First-principles data

1. GeTiO<sub>4</sub> (P-4m2), on the lattice of GeSnO4: PBEsol (remark: without LO-TO splitting) highest phonon wavenumber at q = 0 (without LO–TO splitting) 628 1/cm
2. NiPtCo (P3m1), +1.5% uniaxial strain along [11-20]: SevenNet-l3i5 (machine-learned potential) volume per atom 13.1 Å^3/atom
3. Cu2PbSnS5 (P3m1): LDA theoretical band gap E<sub>g</sub> 0.00 eV
4. BiVTe4 (Pmn21): LDA (remark: doubtful: it includes the strain energy of another functional's geometry) formation energy per atom -0.14 eV per atom
5. In2S3 (R-3m), +0.75% biaxial strain in the (0001) plane: LDA (remark: without LO-TO splitting) highest phonon wavenumber at q = 0 (without LO–TO splitting) 289 1/cm [experiment: unstrained In2S3 (beta, I41/amd): highest zone-centre phonon 368 cm⁻¹ (300 K, Raman)]
6. CdCaF<sub>4</sub> (P4/mmm), +0.8% biaxial strain in the (100) plane: PBE volume per atom 13.9 Å^3/atom
7. Al3PAs2 (P3m1): LDA bulk modulus 79 GPa
8. silicon carbide (P3m1), +0.75% biaxial strain in the (0001) plane: EDIP (force field) strain energy E<sub>s</sub> 1.830 meV atom⁻¹, average in-plane stress (tensile positive) 3.743 GPa
9. zirconium disilicide (Cmcm), +1.2% biaxial strain in the (001) plane: PBE density of states within about 0.2 eV of the Fermi energy 0.252 states/eV per atom, strain energy E<sub>s</sub> 3.724 meV atom⁻¹, average in-plane stress (tensile positive) 2.864 GPa
10. 1T-germanium diselenide (P-3m1), on the lattice of SnSe2: rev-vdW-DF2 mean NN distance 2.675 angstrom, average nearest-neighbor distance at the 6-coordinate Ge site 2.675 angstrom
11. ZnCdS<sub>2</sub> (P3m1): PET-OMat-S (machine-learned potential) (remark: without LO-TO splitting) highest phonon wavenumber at q = 0 (without LO–TO splitting) 309 1/cm
12. PbSn<sub>3</sub>Ga<sub>4</sub> (I-42m): PBE+D3 density of states within about 0.2 eV of the Fermi energy 0.491 states/eV per atom